PbCdTe₂ (space group P6̄m2), P = 4.5 GPa | rev-vdW-DF2 | density of states within about 0.2 eV of the Fermi level 0.452 states/eV per atom
WIrO4 (space group Cmmm) | optB88-vdW | density of states within about 0.2 eV of the Fermi level 0.295 states/eV per atom
WO₂F₂ (space group Pmc2₁), under biaxial strain of +2% in the (100) plane | DFT (LDA) | volume 18.8 Å³ per atom
HfTa₄C₅ (space group R3̄m) | PET-OMat-S (machine-learned potential) | formation energy -0.73 eV per atom
HfZr₃Nb₂N₆ (space group P3m1) | DFT-PBE | density of states within about 0.4 eV of the Fermi level 0.368 states/eV per atom
SiO2 (space group P6422) | DFT-r2SCAN | volume 13.7 Å³ per atom; vs lab value: volume 13.23 Å³/atom (diffraction)
Ti₃Mo (space group Fm3̄m) | DFT-PBE (remark: without LO-TO splitting) | highest zone-center phonon 240 cm⁻¹
MoCoSi (space group F4̄3m) | DFT-r2SCAN | lowest optical phonon at the zone centre (negative if imaginary) 263.4 cm⁻¹
MnGaAlS₄, two-dimensional structure, uniaxially strained in-plane by +4.5%, normal to a shortest lattice vector | DFT-PBEsol | magnetic moment 0.65 μB per atom
MgZn₂O₃ (space group P6₃mc) | MACE-MPA-0 (machine-learned potential) | volume 12.3 Å³ per atom
InGaO₃ (space group Cm) | HSE06@PBE | calculated smallest direct gap 2.864 eV; vs lab value: InGaO3 (β-Ga2O3 type, C2/m): band gap 3.3 eV (approximate)
CdZnSSe (space group P3m1), under biaxial strain of -1% in the (0001) plane | DFT-PBE (remark: doubtful) | mean electronic relative permittivity 6.685